Calculated properties

Q: What does GGA-PBEsol give for Y3In2Al3N8 (space group Cm)?
A: The static permittivity is 44.

Q: What does r²SCAN give for NiPtSi$_2$(010) surface (space group Pmc2$_1$, no. 26) (17.6 Å thick film)?
A: The work function is 4.7 eV.

Q: What does r²SCAN give for GeO$_8$SiTi$_2$ (space group C2, no. 5)?
A: The mean electronic relative permittivity is 2.566 and the long-wavelength refractive index (mean over directions) is 1.602.

Q: What does HSE06@PBE give for BGaO$_2$S(010) surface (space group Ima2, no. 46) (18.0 Å thick film)?
A: The computed band gap is 2.2 eV.

Task: estimate the SevenNet-0 (machine-learned potential) result for MgTe$_3$Zn$_2$ (space group P3m1, no. 156).
Answer: energy of formation -0.6 eV per atom

Q: What does rVV10 give for a sheet of HfZrSe2Te2 (space group P2/m) (1 layer)?
A: The cleavage energy is 0.4 J/m².

Q: What does DFT-LDA give for CCoIr$_3$ (space group P4/mmm, no. 123)?
A: The density of states within about 0.4 eV of the Fermi level is 1.130 states/eV per atom, the spin polarisation near the Fermi level is -16.49 % and the largest spin moment on one atom is 1.182 μB.

Task: estimate the GGA-PBE result for Ge$_2$PdRu (space group P2$_1$, no. 4) (remark: doubtful).
Answer: density of states within about 0.2 eV of the Fermi level 0.194 states/eV per atom

Q: What does HSE give for rock-salt BrRb(001) surface (space group Fm$\bar{3}$m, no. 225) (10.2 Å thick film)?
A: The ionization potential is 6.6 eV.

In the lab, MgO3Sn (phase not stated) shows an optical gap of 3.38 eV (film, direct allowed, spray-deposited from 1:1 Mg:Sn solution, annealed at 500 C, Tauc plot).
Task: estimate the DFT-LDA result for ilmenite-type MgO$_3$Sn.
Answer: computed band gap 2.7 eV

Q: What does GGA-PBEsol give for a neutral Co-on-V antisite in VFeCoSi (space group F-43m) (32-atom cell, from the pure elements) (remark: doubtful: it includes the strain energy of another functional's geometry)?
A: The defect formation energy is 1.0 eV.

Q: What does GGA-PBEsol give for PdPtZn$_2$(110) surface (space group Pmmm, no. 47) (4.4 Å thick film)?
A: The work function is 4.8 eV.

Task: estimate the GGA-PBE result for C$_3$Ge$_3$Si$_4$Sn$_2$ (space group Cm, no. 8) (remark: doubtful: it includes the strain energy of another functional's geometry).
Answer: energy of formation 0.5 eV per atom

Task: estimate the optB86b-vdW result for Ge$_4$Si$_2$Ta$_3$(001) surface (space group C2, no. 5) (13.4 Å thick film) (remark: doubtful: it includes the strain energy of another functional's geometry).
Answer: surface energy 2.3 J/m²

Experiment gives C (graphene monolayer, P63/mmc) a work function of 4.4 eV (monolayer, UPS).
Q: What does rev-vdW-DF2 give for a sheet of C (space group Fmmm) (2 layers)?
A: The work function is 4.5 eV.

Q: What does GGA-PBE give for Al$_2$CuMn(110) surface (space group P4/mmm, no. 123) (4.0 Å thick film)?
A: The net moment is 0.8 μB per atom.